Computed values

LiAgHgSnS3Te [Cm] | PET-OMat-S (machine-learned potential) | bulk modulus B0 32 GPa
C18H14O2Se2 [P-1, No. 2], under 2 GPa | r2SCAN+D3(BJ) (remark: without LO-TO splitting) | maximum zone-center phonon frequency (no LO-TO splitting) 3205 cm⁻¹
MgSiO3 post-perovskite [Cmcm, No. 63], uniaxial [100] strain of -1.2% | PBEsol | ΔE vs. the undeformed cell 2.326 meV/atom | σ (uniaxial, tension positive) -7.211 GPa
Hf2SnO [Fdd2, No. 43], under 6 GPa | MS-PBEl | volume per atom 17 Å³ per atom
RhC6N6H3 [P-31m, No. 162] | PBEsol | C13 74.87 GPa | C33 127.3 GPa | C44 76.20 GPa | νH 0.300 | polycrystalline P-wave velocity 6.486 km/s | transverse sound velocity vt of the polycrystalline aggregate 3.469 km/s
TiTa5Ge3 [R3, No. 146], +0.8% (0001) biaxial strain | r2SCAN | mean density of states in a window of roughly ±0.2 eV centred on EF 0.427 states/eV per atom | ΔE vs. the undeformed cell 1.142 meV/atom | average in-plane normal stress (+ tensile, − compressive) 1.178 GPa
C3H12GaN [R3m, No. 160] | r2SCAN+D3(BJ) | volume per atom 9 Å³ per atom [lab value: volume = 9.78 Å³/atom (150 K, diffraction)]
Cu2GaAlSe4 [Aem2], +3.6% biaxial strain in the (001) plane | r2SCAN | longest Ga–neighbour distance in the first coordination sphere 2.526 Å | lattice strain perpendicular to the (001) planes -4.414 %
TiNi4Au [F-43m, No. 216], under 5 GPa | LDA | mean density of states in a window of roughly ±0.2 eV centred on EF 0.640 states/eV per atom
NaLi2AcBi2 [P-3m1, No. 164], at the lattice parameters of NaLi2AcSb2 | PET-OMat-S (machine-learned potential) | C44 32.02 GPa | νH 0.217 | polycrystalline P-wave velocity 3.319 km/s | transverse sound velocity vt of the polycrystalline aggregate 1.994 km/s | Debye temperature from elastic constants 221.5 K
CaSnS2 [Fd-3m, No. 227] | r2SCAN | E_form -1.4 eV/atom
Sn2Pb2GeSTe4 [Imm2, No. 44] | HSE06@PBE | calculated smallest valence-to-conduction band gap at the same k-point 0.952 eV
Ba2CuP2 [Cmc21] | WC | mean density of states in a window of roughly ±0.2 eV centred on EF 0.614 states/eV per atom
Ir3Au [I4/mmm, No. 139], at the lattice parameters of Ir3Rh | r2SCAN (remark: doubtful) | Fermi velocity averaged over the Fermi surface 4.299 10⁵ m/s
KO3Br [P21/m, No. 11], at the lattice parameters of KO3Cl | HSE06 | calculated smallest valence-to-conduction band gap at the same k-point 5.748 eV
AuAgSn4 [Imma, No. 74] | r2SCAN | E_form 0.0 eV/atom
Na2Nb2Se3Te [P3m1, No. 156] | mBEEF | E_form -1.0 eV/atom
W2MnPd9 [P4/mmm] | r2SCAN | C13 160.4 GPa | C33 273.8 GPa | C44 105.5 GPa | maximum spin magnetic moment on a single atom 4.399 μ_B | νH 0.317 | polycrystalline P-wave velocity 4.963 km/s
C4H12CuN2O4 [P21/c, No. 14], under 1 GPa | mTASK (remark: doubtful: the run may have ended in a false, metastable or unconverged electronic or spin state) | calculated band-gap energy 1.9 eV
CdMg7S6Se2 [P3m1] | r2SCAN | hole effective mass (harmonic mean over directions) 0.698 m0
NiAu [Pm-3m, No. 221], at the lattice parameters of PdAu | r2SCAN | mean density of states in a window of roughly ±0.2 eV centred on EF 1.273 states/eV per atom | Fermi velocity averaged over the Fermi surface 2.756 10⁵ m/s | spin polarisation in the vicinity of the Fermi level -75.51 % | maximum spin magnetic moment on a single atom 0.738 μ_B
CaTiH4 [R-3m, No. 166] | MACE-MPA-0 (machine-learned potential) | volume per atom 9 Å³ per atom
Fe7Co9 [I4/mmm] | EAM (force field) | volume per atom 11 Å³ per atom
CaZrTi2O7 [C2, No. 5] | MACE-MPA-0+D3(BJ) (machine-learned potential) | bulk modulus B0 119 GPa